DFT results

MACE-MPA-0+D3(BJ) (machine-learned potential) gives a (0 1 0)-oriented surface of orthorhombic TiPtSi [Pnma, #62] (9.5 Å film) a surface energy of 2.95 J/m².
r2SCAN meta-GGA predicts that Nb [Im-3m] has a V/N of 18.3 Å3/atom. Measurements on it find a volume of 18.07 Å³/atom (diffraction).
DFT (PBE) predicts that SrGa2In2 [Imm2] has a mean density of states in a window of roughly ±0.2 eV centred on EF of 0.302 states/eV per atom.
DFT (PBEsol) gives monoclinic ScInGaAlN4 [P2/m, #10] an average distance between In and its 6 nearest neighbours of 2.279 Å and an average distance between Ga and its 6 nearest neighbours of 2.146 Å.
rev-vdW-DF2 gives the point defect S_W^0 in trigonal WMoS4 [P-3m1, #164] (48-atom cell, from the pure elements) (remark: doubtful: it includes the strain energy of another functional's geometry) a defect formation energy of 5.93 eV.
DFT (PBE) gives Ni3Cd2Sn2 [C2/m] a unit-cell edge length a of 12.24 Å, a b lattice parameter of 4.226 Å, a cell parameter along the c axis of 5.120 Å, a mass per unit volume of 8.342 g/cm3, an average nearest-neighbor distance of 2.582 Å and a cell angle beta (conventional cell) of 106.4 degrees.
DFT (PBEsol) gives the (100) surface of RuSe2 [Pnnm] (4.9 Å film) a work function Φ of 4.90 eV.
revPBE+D3 predicts that the point defect In_Mg (next to 1 Se and 3 Te) in hexagonal Mg3SeTe2 [P6_3mc, #186] (1 in 18) has a calculated width of the largest electronic gap close to EF of 1.707 eV and a calculated gap between the highest occupied and lowest unoccupied levels of 0.000 eV.
DFT (PBE) gives Al4HfZrC5 [Cm] a mean density of states in a window of roughly ±0.4 eV centred on EF of 0.156 states/eV per atom.
HSE06@PBE gives orthorhombic plumbous oxide [Pmn2_1, #31] a calculated lowest direct bandgap of 2.708 eV. In the lab, PbO (P4/nmm) shows a smallest direct gap of 2.84 eV (300 K, optical absorption).
DFT (PBE) gives a (10-10)-oriented surface of hexagonal dihafnium sulfide [P6_3/mmc, #194] (5.9 Å film) a work function Φ of 3.96 eV.
vdW-DF-C09 gives the (110) surface of vacancy-ordered double perovskite Cs2WCl6 [Fm-3m] (3.6 Å film) (remark: doubtful) a work function Φ of 3.77 eV.
DFT-LDA gives a (0 0 1)-oriented surface of orthorhombic platinum digermanide [Pnnm, #58] (7.3 Å film) (remark: doubtful) a mean density of states in a window of roughly ±0.2 eV centred on EF of 0.488 states/eV per atom.
r2SCAN+D3(BJ)-ATM gives NaLi3H4 [Pm-3m] a V/N of 9.5 Å3/atom.
RPBE predicts that orthorhombic FeCoNi [Imm2, #44] has a magnetic moment of 1.66 μ_B/atom. Measurements on Fe0.333Co0.333Ni0.333 (alloy, Fm-3m) find a saturation moment per atom of 1.702 μB (5 K, SQUID magnetometry).
LDA (VWN) predicts that the point defect S_I in trigonal Mg2Br3I [P3m1, #156] (25% S) (remark: doubtful: the moment doesn't fit the electron count, so bands are partly filled on this k-mesh) has a cell spin magnetic moment of 0.544 μB and a maximum site-projected spin moment of 0.161 μB.
PET-OMat-S (machine-learned potential) gives a neutral Li interstitial in ScYSi2O7 [C2] (33-atom cell, from the pure elements) a defect formation energy of -0.13 eV.
DFT (PBEsol) gives a (10-11)-oriented surface of rhombohedral Sn4As3 [R-3m, #166] (3.5 Å film) an average nearest-neighbor distance of 2.669 Å, an extent of the slab's atomic coordinates along the surface normal of 2.539 Å and a shortest interatomic contact of 2.637 Å.
DFT (PBE) gives the point defect F_O (next to 2 Nb) in monoclinic TaNbO5 [P2/m, #10] (1 in 20) a unit-cell edge length a of 3.884 Å, a b lattice parameter of 7.751 Å, a cell parameter along the c axis of 6.894 Å, a doped-site bond distance d_avg, averaged over the 2 nearest neighbours of 2.082 Å and a relative variation of the volume per atom of 0.909 %.
PET-OMAD-S+D3(BJ) (machine-learned potential) gives MoSeTe [R3m] a V/N of 20.5 Å3/atom.
rev-vdW-DF2 predicts that a two-dimensional structure of monoclinic ZrSnS4 [C2/m, #12] (1 layer) has a formation energy from the elements of -0.97 eV atom⁻¹.
DFT (PBEsol) predicts that As substituting for Sn (8-fold site) in shandite-type Ni3Sn2S2 [R-3m] (12.5% As) has a unit-cell edge length a of 5.399 Å, a cell parameter along the c axis of 12.95 Å, a doped-site bond distance d_avg, averaged over the 8 nearest neighbours of 2.663 Å and a relative variation of the volume per atom of -1.441 %.
DFT (PBEsol) gives N substituting for C in Tl2VCS [P-6m2] (1 in 7) a unit-cell edge length a of 3.457 Å, a cell parameter along the c axis of 9.349 Å, a doped-site bond distance d_avg, averaged over the 3 nearest neighbours of 1.945 Å and a relative variation of the volume per atom of -0.225 %.
DFT (PBEsol) predicts that cubic VNiSi [F-43m, #216] has a maximum site-projected spin moment of 0.740 μB.
DFT (PBEsol) gives a (0 1 0)-oriented surface of monoclinic nickel trialuminide [C2/m, #12] (5.6 Å film) a surface energy of 1.39 J/m².
HSE06 hybrid DFT predicts that orthorhombic Pb3SSe2 [Immm, #71] has a calculated width of the largest electronic gap close to EF of 0.920 eV and a calculated gap between the highest occupied and lowest unoccupied levels of 0.920 eV.
DFT (PBE) gives the point defect Ga_Si (site 1 of 3) in 6H-carborundum (16.7% Ga) (remark: doubtful) a cell spin magnetic moment of 0.146 μB and a maximum site-projected spin moment of 0.061 μB.
DFT (PBEsol) gives monoclinic Zr2NbMoC4 [C2/m, #12] a mean density of states in a window of roughly ±0.2 eV centred on EF of 0.361 states/eV per atom.
r2SCAN+rVV10 predicts that monoclinic TaTi2Se6 [C2/m, #12] has a V/N of 22.1 Å3/atom.
DFT (PBE) gives Ir substituting for Co (8-fold site) in Fe3Co5Pt2 [P4/mmm] (1 in 20) a unit-cell edge length a of 2.809 Å, a cell parameter along the c axis of 15.75 Å, a doped-site bond distance d_avg, averaged over the 8 nearest neighbours of 2.527 Å and a relative variation of the volume per atom of 1.057 %.
PBE+D3(BJ) gives a sheet of In2SeS [P-3m1] (1 layer) (remark: doubtful) an electron affinity of 4.58 eV.
DFT (PBEsol) predicts that the point defect As_C in tetragonal Si5C [I-4m2, #119] (1 in 5) has a mean density of states in a window of roughly ±0.4 eV centred on EF of 0.131 states/eV per atom.